Computed values

We ran r²SCAN on SnAuSb7 in P3m1 and found that its ΔHf is 0.0 eV per atom. When GaInPt in F-43m is calculated with r2SCAN+rVV10, the ΔHf is -0.5 eV per atom. When LaRuGe3 in I4mm is calculated with GGA-PBEsol, the ΔHf is -0.7 eV per atom. When SnMgBaS4 in I-4 is calculated with r²SCAN, the ΔHf is -1.4 eV per atom. When AlLi3 in I4/mmm is calculated with GGA-PBEsol, the ΔHf is -0.1 eV per atom. We ran r²SCAN on K2GeO6H6 in R-3 and found that its ΔHf is -1.4 eV per atom. When Y2CdH2 in I4/mmm is calculated with GGA-PBEsol, the ΔHf is -0.6 eV per atom. When NbTlF6 in R-3 is calculated with r2SCAN+rVV10, the ΔHf is -3.1 eV per atom. When BaS2 in I4/mcm is calculated with r2SCAN+rVV10, the ΔHf is -1.7 eV per atom. We ran r²SCAN on TcReMo2 in P42/mmc and found that its ΔHf is 0.0 eV per atom. We ran GGA-PBEsol on Y3La in Cmcm and found that its ΔHf is 0.1 eV per atom. We ran HSE on alpha-Li3BN2 and found that its ΔHf is -0.9 eV per atom. As measured, it has a formation enthalpy of -534 kJ/mol (give or take 0.029). When CdXe3 in P63/mmc is calculated with r2SCAN+rVV10, the ΔHf is 0.2 eV per atom. When WNbHSe4 in P-6m2 is calculated with optB86b-vdW, the ΔHf is -0.7 eV per atom. We ran r2SCAN+U on MoAlScO6 in P312 and found that its ΔHf is -2.8 eV per atom. We ran r²SCAN on ZnSeO3 in Pnma and found that its ΔHf is -1.1 eV per atom. As measured, ZnSeO3 (phase not stated) has a formation enthalpy of -155.9 kcal/mol, or -1.352 eV/atom (298 K). When LiNaAs2S4 in Pc is calculated with r²SCAN, the ΔHf is -0.7 eV per atom. When BiTl2CsF6 in Pmmm is calculated with HSE, the ΔHf is -2.2 eV per atom. When CuHgSI in Pmc21 is calculated with r2SCAN+D4, the ΔHf is -0.3 eV per atom. We ran GGA-PBEsol on Cu2RbTe2 in I4/mmm and found that its ΔHf is -0.4 eV per atom. We ran r2SCAN+rVV10 on Al2TcReTh2 in Cm and found that its ΔHf is -0.3 eV per atom. We ran r²SCAN on Na3PO2S2 in P21/c and found that its ΔHf is -1.7 eV per atom. We ran r2SCAN+rVV10 on TlSbS2 in P21/m and found that its ΔHf is -0.4 eV per atom. We ran rev-vdW-DF2 on ZrHg3F6 in R-3 and found that its ΔHf is -2.4 eV per atom.